LaPt$_{2}$Cu$_{2}$ [P4/mmm] by vdW-DF3-opt2 → lowest ω$_{opt}$(Γ) (< 0 if imaginary) 41.30 1/cm
TaTiN2 [Cmc21] by PBEsol → lowest ω$_{opt}$(Γ) (< 0 if imaginary) 160.8 1/cm, electron-phonon mass enhancement parameter λ 0.406, electronic mean free path at T = 300 K 4.232 nm
NbCuZn [Cmcm] by r²SCAN → lowest ω$_{opt}$(Γ) (< 0 if imaginary) 83.08 1/cm
ScTiW$_{4}$ [F$\bar{4}$3m] by PBEsol (remark: without LO-TO splitting) → top zone-centre optical mode 278 1/cm
BaMgZnGa$_{2}$ [F222] by r2SCAN+D3(BJ) → density of electronic states g(E) within roughly 0.4 eV on either side of the Fermi level 0.467 states/eV per atom
Ag$_{2}$HgSiS$_{2}$Se$_{2}$ [Fmm2] by HSE06 → effective mass of electrons 0.16 mₑ
PtNiCuAl$_{3}$ [Amm2] by HSE06 → heat of formation -0.59 eV per atom
Al$_{3}$B$_{2}$As$_{5}$ [Imm2] by HSE06 → length of lattice vector a 3.714 angstrom, lattice constant b 18.69 angstrom, unit-cell parameter c 5.437 angstrom, density 4.199 g/cm³, avg. NN distance r$_{NN}$ 2.208 angstrom
TaRu$_{7}$ [P$\bar{6}$m2] by r²SCAN → ρ$_{ab}$ (phonon-limited, 300 K) 12.62 μΩ·cm, c-axis resistivity due to electron-phonon scattering at 300 K 31.51 μΩ·cm, electron-phonon mass enhancement parameter λ 0.683, electronic mean free path at T = 300 K 5.553 nm
monoclinic silver(I) carbonate, under 5 GPa pressure by HSE06 → cell volume per atom 11.9 Å³ per atom; vs observed: Ag2CO3 (P21/m) at ambient pressure: volume 12.57 Å³/atom (diffraction)
ScAgGa [P-6m2] by PBEsol → bulk elastic modulus 96 GPa
MgAs2O6 [P-31m], -0.8% uniaxial strain along [11-20] by DD-r2SCANH → calculated bandgap energy 7.18 eV
ordered MgTe$_{0.25}$Se$_{0.75}$ [Pm$\bar{3}$m], +2% (111) biaxial strain by HISS → calculated bandgap energy 2.18 eV
calcium fluoride (CaF$_{2}$) [Fm$\bar{3}$m], +0.75% axial strain in the [110] direction by PET-OMat-S (machine-learned potential) → energy difference ΔE with respect to the unstrained lattice 0.223 meV atom⁻¹, σ (uniaxial, tension positive) 0.676 GPa
Si$_{2}$CGe [R3m] by PBEsol+D3(BJ) → density of electronic states g(E) within roughly 0.2 eV on either side of the Fermi level 0.162 states/eV per atom
ordered HfTeSe$_{2.5}$S$_{1.5}$ [P1] by rVV10 → effective mass of electrons 0.14 mₑ
Ga$_{9}$NAs$_{8}$ [P31m], (10$\bar{1}$0) in-plane biaxial strain of +2.4%, no out-of-plane cell relaxation by PET-MAD-S 1.6+D3(BJ) (machine-learned potential) → energy difference ΔE with respect to the unstrained lattice 12.58 meV atom⁻¹, mean in-plane stress σ$_{∥}$ (positive = tensile) 3.838 GPa
KTlPb$_{2}$Cl$_{6}$ [R3], +2% (10$\bar{1}$0) biaxial strain by PET-MAD-S 1.6 (machine-learned potential) → energy difference ΔE with respect to the unstrained lattice 1.660 meV atom⁻¹, mean in-plane stress σ$_{∥}$ (positive = tensile) 0.405 GPa
ordered LaPdZn$_{0.5}$Hg$_{0.5}$Ga$_{2}$ [C222] by LDA (remark: doubtful: it includes the strain energy of another functional's geometry) → heat of formation -0.64 eV per atom
ordered CsBa$_{0.25}$Sr$_{0.75}$As$_{0.5}$Sb$_{0.5}$ [Fmm2] by r²SCAN → mean electronic dielectric constant ε$_{∞}$ 5.578, n$_{avg}$ (long-wavelength limit, mean over directions) 2.362
chalcopyrite copper gallium disulfide [I$\bar{4}$2d] by PBEsol (remark: without LO-TO splitting) → top zone-centre optical mode 356 1/cm; vs observed: highest zone-centre phonon 372 cm⁻¹ (chalcopyrite, Raman spectroscopy)
Ir$_{5}$In [P$\bar{6}$2m] by LDA → cell volume per atom 14.8 Å³ per atom
Sc$_{2}$ZnSnO$_{6}$ [R3], -2% axial strain in the [0001] direction by PBEsol → energy difference ΔE with respect to the unstrained lattice 2.536 meV atom⁻¹, σ (uniaxial, tension positive) -3.490 GPa
α-germanium(IV) nitride by HSEsol → calculated bandgap energy 3.78 eV